Calculated properties

Crystal & Symmetry & Case & Functional & Remark & Result & expt. \\
\hline
Al5InWO12 & P1 & - & DFT (PBE) & - & electron effective mass m* 2.92 m₀ & - \\
AlFe$_{2}$Mn & R$\bar{3}$m & -1% isotropic strain within the (11$\bar{2}$0) plane & DFT-LDA & doubtful: the gap is so narrow that the bands may be crossed or inverted & calculated E$_{g}$ 0.04 eV & - \\
manganese gallium sulfide & I$\bar{4}$ & alternating spin-up and spin-down (001) planes & DFT (PBE) & - & magnetization M 0.00 μ_B/atom & - \\
ordered Ga$_{0.75}$In$_{0.125}$Al$_{0.125}$N & P$\bar{4}$2m & +0.5% isotropic strain within the (001) plane & GFN1-xTB (tight binding) & - & strain energy per atom 0.288 meV per atom; average in-plane stress (tensile positive) 0.683 GPa & - \\
rock-salt TaC & Fm-3m & - & optB88-vdW & - & N(E) within ~0.2 eV of E$_{F}$ 0.321 states/eV per atom; average Fermi velocity 9.484 10⁵ m/s & - \\
germanium(II) selenide & - & sheet & DFT (PBEsol) & - & average in-plane Young's modulus of the sheet 47.06 N/m & - \\
ordered ZnS$_{0.4}$Se$_{0.4}$Te$_{0.2}$ & I$\bar{4}$m2 & - & r2SCAN meta-GGA & doubtful: it includes the strain energy of another functional's geometry & enthalpy of formation -0.81 eV per atom & - \\
SrCaPt3O8 & R3m & - & DFT-LDA & - & calculated density 8.071 g/cm^3; average nearest-neighbor distance 2.059 Å; unit-cell edge length a 6.251 Å; unit-cell edge length c 15.34 Å; Sr-site bond length averaged over the 6 nearest neighbours 2.417 Å & - \\
ordered Ga$_{0.5}$Al$_{0.5}$N & P3m1 & biaxially strained by +3% in the (0001) plane, cell otherwise fixed & PET-OMAD-S (machine-learned potential) & - & strain energy per atom 27.49 meV per atom; average in-plane stress (tensile positive) 12.55 GPa & - \\
SrMgCuBi2 & P3m1 & - & DFT (PBE) & - & N(E) within ~0.2 eV of E$_{F}$ 0.463 states/eV per atom & - \\
Sn$_{2}$NiCu$_{5}$ & Pmm2 & +0.8% axial strain in the [010] direction & DFT (PBE) & - & longest Sn bond length in the first coordination shell 2.814 Å; average lateral strain -0.258 % & - \\
Sn$_{2}$Cu$_{3}$Ag$_{3}$ & Pm & -1% isotropic strain within the (001) plane & DFT (PBEsol) & - & atomic volume 16.0 Å³ per atom & - \\
PdLi$_{2}$I$_{6}$ & I4/mmm & - & DFT (PBE) & without LO-TO splitting & highest optical phonon frequency at Γ 204 1/cm & - \\
LiBiMoO6 & Imma & - & r2SCAN meta-GGA & - & hole effective mass (harmonic mean over directions) 3.388 m₀ & - \\
h-boron nitride & P6$_{3}$/mmc & +0.5% axial strain in the [1$\bar{1}$00] direction & rev-vdW-DF2 & - & atomic volume 9.0 Å³ per atom & unstrained BN (P63/mmc): volume = 9.04 Å³/atom (diffraction) \\
WTiO$_{5}$ & I4mm & keeping the HfWO$_{5}$ lattice & DFT (PBE) & doubtful & hole effective mass (harmonic mean over directions) 1.486 m₀ & - \\
HfAl$_{2}$PbO$_{6}$ & Imm2 & - & RPBE & - & calculated E$_{g}$ 3.07 eV & - \\
NbSSe & P$\bar{6}$m2 & - & PBE+D3(BJ) & - & N(E) within ~0.2 eV of E$_{F}$ 0.856 states/eV per atom & - \\
elemental magnesium & Im$\bar{3}$m & - & r²SCAN+D3(BJ) & - & bulk modulus 41 GPa & Mg (P63/mmc): bulk modulus = 35.7 GPa \\
Al$_{2}$YLaO$_{6}$ & R32 & -1.2% isotropic strain within the (0001) plane & DFT (PBEsol) & - & strain component in the direction normal to (0001) 0.621 % & - \\
V5B2Si & I4/mcm & +2.4% uniaxial strain along [100], other dimensions held & PET-OMat-S (machine-learned potential) & - & strain energy per atom 8.860 meV per atom; uniaxial stress (tension positive) 10.39 GPa & - \\
AlSc$_{2}$N$_{3}$ & Immm & -0.5% isotropic strain within the (001) plane & DFT (PBEsol) & - & electron effective mass m* 0.30 m₀ & - \\
GeSb$_{2}$Se$_{4}$ & - & sheet, uniaxial strain of +2% in the sheet plane, transverse to the shortest primitive vector, no Poisson relaxation & rev-vdW-DF2 & doubtful & work function 5.12 eV & - \\
ordered ZnSn$_{0.5}$Si$_{0.5}$O$_{3}$ & R3 & - & DFT-LDA & - & calculated smallest valence-to-conduction band gap at the same k-point 2.122 eV & - \\
Ga3Al3As5Sb & Cm & - & mBJ & - & calculated smallest valence-to-conduction band gap at the same k-point 1.310 eV & - \\
ordered In$_{0.5}$Ga$_{0.5}$Sb & P3m1 & uniaxial ε_[11$\bar{2}$0] = -3%, ε$_{⊥}$ = 0 & DFT (PBEsol) & without LO-TO splitting & highest optical phonon frequency at Γ 214 1/cm & - \\
ordered Ga$_{0.75}$Al$_{0.25}$N & P$\bar{4}$3m & uniaxial ε_[111] = +1%, ε$_{⊥}$ = 0 & DFT (PBEsol) & - & strain energy per atom 1.317 meV per atom; uniaxial stress (tension positive) 3.961 GPa & - \\
WMoO6 & P21/m & - & DFT (PBE) & - & unit-cell edge length a 6.707 Å; b lattice parameter 5.330 Å; unit-cell edge length c 6.707 Å; calculated density 5.395 g/cm^3; average nearest-neighbor distance 1.822 Å; conventional-cell β 105.2 degrees & - \\
YAl2N3 & Immm & - & rev-vdW-DF2 & without LO-TO splitting & highest optical phonon frequency at Γ 646 1/cm & - \\
ordered InGa$_{0.5}$Al$_{0.5}$O$_{3}$ & R3 & - & DFT (PBEsol) & - & enthalpy of formation -2.06 eV per atom & - \\
ordered Sr$_{0.5}$Ba$_{0.5}$H$_{2}$ & P4/mmm & - & DFT (PBE) & - & calculated density 3.337 g/cm^3; average nearest-neighbor distance 2.612 Å; unit-cell edge length a 4.303 Å; unit-cell edge length c 6.152 Å; Ba-site bond length averaged over the 8 nearest neighbours 2.696 Å & - \\
InCdTeSe & P4/mmm & +1.5% axial strain in the [110] direction & DFT (PBEsol) & - & N(E) within ~0.2 eV of E$_{F}$ 0.221 states/eV per atom; average Fermi velocity 11.61 10⁵ m/s; strain energy per atom 1.517 meV per atom; uniaxial stress (tension positive) 1.331 GPa & - \\